Sr3TaGa2O9 (#164), silicon-for-gallium substitution, substitution level 1/4 by r2SCAN+SOC -> DOS within ~0.4 eV of E_F 0.318 states/eV per atom
Hf2ZrSn2Se10 (#2), neutral zirconium antisite on the hafnium site, 30-site supercell, all Δμ = 0 relative to the elemental phases by rVV10 -> ΔE_f -0.1 eV
MoIrRh3Ni3 (#115) by HSE -> calculated electronic band gap 0.0 eV
YScSb (P4/nmm), (100) surface, 8.6 Å film by HSE -> calculated electronic band gap 0.0 eV
Ga3AlSe2S2 (#156) by r2SCAN+D3(BJ) -> unit-cell parameter a 3.663 angstrom, cell parameter along the c axis 15.86 angstrom
cadmium oxide (CdO) (#87) by PBEsol+D3(BJ) -> atomic volume 19 Å³ per atom [lab value: CdO (Fm-3m): volume 12.94 Å³/atom (diffraction)]
ZnIn5As5Sb (Fmm2), middle pair by HSE (remark: doubtful: it includes the strain energy of another functional's geometry) -> E_int of the pair (< 0 for attraction) 0.005 eV
Y2CuAl3 (Cm), (010) surface, 11.1 Å film by r2SCAN+SOC -> vacuum work function 3.8 eV
ScAu2Si(110) surface (#63), 11.1 Å thick layer by DFT-LDA -> DOS within ~0.2 eV of E_F 0.548 states/eV per atom
LaHS2 (#11), neutral sulfur monovacancy (next to 4 La), simulation box of 32 atoms by r²SCAN -> net spin magnetization integrated over the cell 0.071 Bohr magnetons, maximum site-projected spin moment 0.047 Bohr magnetons
ordered NiGe0.25Si0.75 (#36), aluminum-for-silicon substitution (next to 6 Ni and 2 Si), doped with 16.7% aluminum by SCAN+rVV10 -> DOS within ~0.4 eV of E_F 0.258 states/eV per atom
Cu4In4TeSe3S4 (#1) by vdW-DF2 -> ΔH_mix relative to CuInSeS (P1) and CuInTeS (P1) 9.175 meV atom⁻¹
YV6Sn6 (P6/mmm), In substituting for Sn (6-fold site), 16.7% In by r²SCAN -> unit-cell parameter a 5.463 angstrom, cell parameter along the c axis 9.314 angstrom, ⟨d_NN⟩ (dopant site, 6-fold coordination) 2.816 angstrom, volume change per atom 0.499 %
CrIrCo2 (Cmcm) by GGA-PBEsol (remark: without LO-TO splitting) -> highest phonon wavenumber at q = 0 (without LO–TO splitting) 292 cm⁻¹
BiSb3Te6 (#6), 2D form, 2 layers thick by PBE0@PBE -> calculated minimum direct band gap 1.303 eV [lab value: bulk BiSb3Te6 (alloy, R-3m): band gap 0.17 eV (FTIR absorption edge)]
TaSn2SSe5 (P3m1), neutral Se vacancy (site 4 of 5), 36-atom cell, from the pure elements by PET-OMAD-S (machine-learned potential) (remark: doubtful: it includes the strain energy of another functional's geometry) -> ΔE_f 1.2 eV
Sc6MnAs2, (10-10) film, about 12 Å thick (on the ordered crystal's own axes), with Ti for the outermost Sc by GGA-PBEsol -> DOS within ~0.2 eV of E_F 1.013 states/eV per atom, spin polarization near E_F 10.39 %, maximum site-projected spin moment 0.631 Bohr magnetons
Fe6BSi2 (#157) by GGA-PBEsol -> DOS within ~0.4 eV of E_F 0.711 states/eV per atom, spin polarization near E_F -39.18 %, maximum site-projected spin moment 2.145 Bohr magnetons
AlB2-type magnesium diboride (#191), chromium-for-magnesium substitution, substitution level 1/8 by GGA-PBEsol -> ΔE_sub -0.4 eV
SrGa5(11-20) surface (#191), 11.4 Å thick layer by GGA-PBEsol (remark: doubtful) -> DOS within ~0.2 eV of E_F 0.488 states/eV per atom
KNa2AsS4 (#121), neutral arsenic antisite on the sodium site, 32-site supercell, all Δμ = 0 relative to the elemental phases by r²SCAN -> ΔE_f 4.0 eV
In3Ga3As2Sb4 (P3m1), neutral As-on-Ga antisite (site 1 of 3), 36-atom cell, from the pure elements by r2SCAN+D4 -> ΔE_f 1.7 eV
geikielite (magnesium titanate), (10-11) surface plane, 12.5 Å thick layer by r2SCAN+D3(BJ) -> electron affinity 2.7 eV
ZrIrPtZn(100) surface (#119), 10.2 Å thick layer by DFT-LDA -> DOS within ~0.2 eV of E_F 0.608 states/eV per atom
4Hb-tantalum disulfide, vanadium-for-tantalum substitution (site 1 of 2), substitution level 1/12 by HISS (remark: doubtful: the cells may be in different spin or electronic states, so their differences needn't come from the stated change) -> net spin magnetization integrated over the cell 2.507 Bohr magnetons
AuAg4, (10-11) film, about 10 Å thick ({733} on the underlying cubic axes), with Cu for the outermost Ag by HSE -> vacuum work function 4.4 eV
Sr4NiPt11Ga16 (#107) by r²SCAN -> unit-cell parameter a 8.610 angstrom, cell parameter along the c axis 16.31 angstrom
SrCoGe2(11-20) surface (#166), 4.0 Å thick layer by GGA-PBEsol -> vacuum work function 3.6 eV
In2HfO5, (001) slab, around 11 Å in thickness, indices relative to the ordered structure's axes by rev-vdW-DF2 -> calculated electronic band gap 2.0 eV
Ni2AgIn2, (0001) slab, ~10 Å thick, indexed on the ordered crystal's axes, outermost In replaced by Al by DFT-LDA -> DOS within ~0.2 eV of E_F 0.610 states/eV per atom
Cu2SnP2(10-11) surface (#164), 11.8 Å thick layer by r2SCAN+D3(BJ) -> DOS within ~0.2 eV of E_F 0.396 states/eV per atom
dimolybdenum carbide (Mo2C) (#60), chlorine-for-carbon substitution, substitution level 1/8 by GGA-PBEsol -> DOS within ~0.4 eV of E_F 0.593 states/eV per atom